Task: estimate the r²SCAN result for rhombohedral Al3B4N7 (R3m).
Answer: formation energy -1.12 eV/atom

Task: estimate the r²SCAN+D3(BJ) result for a two-dimensional structure of tetragonal PH4I (P4/nmm) (1 layer thick).
Answer: formation energy -0.06 eV/atom

Task: estimate the LDA result for the (110) surface of Ti4CuZn (P4/mmm) (10.3 Å film).
Answer: theoretical band gap 0.00 eV

Task: estimate the r²SCAN+SOC result for a (100)-oriented surface of tetragonal Pd3Au intermetallic (I4/mmm) (slab thickness = 3.9 Å).
Answer: density of states within about 0.2 eV of the Fermi level 1.730 states/eV per atom

Q: What does PBEsol give for a (110)-oriented surface of cubic TaMnRuGa intermetallic (F-43m) (slab thickness = 6.4 Å)?
A: The theoretical band gap is 0.00 eV.

Task: estimate the HISS result for monoclinic scandium germanide ScGe2 (C2/c).
Answer: density of states within about 0.4 eV of the Fermi level 0.315 states/eV per atom

Task: estimate the LDA result for the monoclinic strontium phosphide SrP2 (001) surface (P21/c) (slab thickness = 5.9 Å).
Answer: theoretical band gap 0.50 eV
Measurements on bulk SrP2 (P21/c) find a band gap of 1.3 eV (UV-vis spectroscopy).

Q: What does r²SCAN give for Ag substituting for Hf in rock-salt HfC (Fm-3m) (1 in 16)?
A: The substitution energy is 7.48 eV.